DFT results

When Ti2Ag (space group #139) (uniaxially strained by +3% along [110]) is calculated with PET-OMat-S (machine-learned potential), the volume is 17.4 Å³ per atom. When LiFeAs (space group #129) (ferromagnetic) is calculated with PBE, the volume is 14.6 Å³ per atom. Experiment gives LiFeAs (P4/nmm) a volume of 14.94 Å³/atom (100 K, diffraction).